compound, space group, case, functional, remark, result, experiment
S3 Sc1 Y1, "Pnma, no. 62", -, r²SCAN, -, theoretical density 3.59 g/cm³; formation energy with respect to competing phases 12 meV per atom; cohesive energy per atom 5.69 eV/atom, "S3 Sc1 Y1 (orthorhombic, Pna21): density 3.63 g/cm³ (single crystal, X-ray density)"
Hg1 Ta2 Ti1 W5, "P4/nmm, no. 129", -, r²SCAN, -, largest local moment 1.03 μ_B; magnitude of the spin polarisation P at the Fermi energy 2 %, -
Bi6 Na1 Sr1, "Fm-3m, no. 225", -, r²SCAN+rVV10, -, K0 47 GPa, -
BaSr7Si4Se6, P21/m, -, HSE06, -, theoretical min. direct gap 1.70 eV; theoretical electronic band gap Eg with SOC included 1.67 eV, -
As3 Ga2 In1 Te1 Zn1, "Pmn21, no. 31", -, HSE06, -, theoretical band gap Eg 1.1 eV, -
Cs2K2Ba5O7, P-3m1, -, HSE06, -, theoretical band gap Eg 2.4 eV, -
Ca6SnO8, Fm-3m, (211) surface, r²SCAN, "on (211), with the saddle 0.11 eV below the gas", r2SCAN E_act for surface dissociation of H2 (gas-phase initial state) 0 eV, -
Al1 F6 Rh1, "P21/c, no. 14", -, r²SCAN, -, K0 59 GPa, -
marcasite LiO2, -, -, r²SCAN, -, theoretical density 2.40 g/cm³; formation energy with respect to competing phases 33 meV per atom, -
Pb1 Se2, "I4/mcm, no. 140", -, r²SCAN+rVV10, -, theoretical density 7.56 g/cm³; formation energy with respect to competing phases 30 meV per atom; cohesive energy per atom 3.25 eV/atom; N(EF) 0.01 per eV per atom, -
Cu2Si2O5, P2/c, -, r²SCAN+U+rVV10, -, shear modulus G 22 GPa; Young's modulus 56 GPa, -
CsCuS4, P212121, (012) surface, r²SCAN, perhaps lowered by a distortion, surface energy σ 0.2 J/m², -
Ca7 O32 Rb1 Re1 W7, "P-4, no. 81", -, r²SCANh, -, theoretical density 6.04 g/cm³; formation energy with respect to competing phases 39 meV per atom, -
As1 Ga1 Rh2, "Pmn21, no. 31", -, r²SCAN+rVV10, -, K0 175 GPa, -
ScHfCN, P4/nmm, (001) surface, r²SCAN, -, surface energy σ 1.4 J/m², -
Ni4Zn3Ge, Im-3m, "(110) surface, no spin", r²SCAN, -, surface energy σ 1.4 J/m², -
Al7 Cr3 Te14, "P-3, no. 147", -, r²SCAN+rVV10, -, average volume per atom 30 Å³/atom, -
Ba2 F1 In1 Sb2, "P42/mcm, no. 132", -, r²SCAN+rVV10, -, formation enthalpy -1.7 eV/atom, -
Bi2 Li1 Na1 Se4, "R3m, no. 160", -, r²SCAN+rVV10, -, theoretical band gap Eg 0.8 eV, -
Bi7 Cu7 K1 O8 Ru1 Se8, "Pm, no. 6", -, HSE06, -, theoretical band gap Eg 0.8 eV, -
Be2 O4 Si1, "I-42d, no. 122", -, HSE06, -, theoretical band gap Eg 8.0 eV, "Be2 O4 Si1 (R-3): band gap 8.5 eV (single crystal, 300 K, estimate from VUV reflection and luminescence excitation spectra)"
CdI2-type ZrSe2, -, -, optB86b-vdW, -, theoretical density 5.49 g/cm³; formation energy with respect to competing phases -89 meV per atom, density 5.48 g/cm³ (hexagonal)
Cu1 Rb1 Se1, "Pnma, no. 62", -, GGA-PBEsol, -, magnetization M 0.0 μ_B/atom, -
Au4 Cu1 Ta5, "Cmmm, no. 65", -, GGA-PBEsol, -, formation enthalpy -0.1 eV/atom, -